HSE06 gives GdPdBi in F-43m a theoretical band gap of 0.34 eV. In the lab, it shows a band gap of 0.08 eV (polycrystal, Arrhenius slope of high-temperature resistivity).
HSE06 predicts that Mn<sub>3</sub>O(CN<sub>2</sub>)<sub>2</sub> in R-3m has a theoretical band gap of 3.24 eV.
r2SCAN gives LuZrSn4 in I41md a theoretical band gap of 0.00 eV.
HSE06 gives lithium thioantimonite in R3c a theoretical band gap of 3.30 eV.
PBE gives Rb<sub>4</sub>Sn<sub>9</sub> intermetallic in I4mm a theoretical band gap of 1.19 eV.
r2SCAN predicts that Ti<sub>2</sub>PtCu intermetallic in I4/mmm has a theoretical band gap of 0.00 eV.
DD-r2SCANH gives ferruccite (NaBF4) in Cmcm a theoretical band gap of 15.31 eV.
HSE06 predicts that potassium hexafluorogallate in Fm-3m has a theoretical band gap of 8.16 eV.